Simulation summary

Q: What does DFT-HSE06 give for intermetallic HfFe5 (F-43m) (P = 5 GPa)?
A: The total magnetic moment per atom is 2.0 μ_B/atom.

Task: estimate the vdW-DF-cx result for intermetallic Pt5In (P-62m) (+0.8% biaxial strain parallel to (0001)).
Answer: calculated VBM–CBM gap 0.0 eV

Q: What does DFT-r2SCAN give for Cs2AcLaS3O (Pm)?
A: The enthalpy of formation is -2.3 eV/atom.

Q: What does AM05 give for Rb2YScSe4 (rubidium yttrium scandium selenide) (P2/m) (-1.2% strain applied along the [001] axis)?
A: The V/N is 29 Å^3/atom.

When ZnTe (F-43m) at ambient pressure is measured, the volume is 28.22 Å³/atom (diffraction).
Task: estimate the DFT (LDA) result for ZnTe (P63mc) (at 1 GPa).
Answer: V/N 26 Å^3/atom

Q: What does HSE12s give for Cu2HgSnSe2Te2 (Fmm2) (remark: doubtful)?
A: The calculated VBM–CBM gap is 0.4 eV.

Task: estimate the DFT-HSE06 result for Ge2HfO4 (P42/mbc).
Answer: calculated VBM–CBM gap 2.8 eV

Q: What does DFT (LDA) give for Y4In2O (yttrium indium oxide) (I4/mmm)?
A: The enthalpy of formation is -1.3 eV/atom.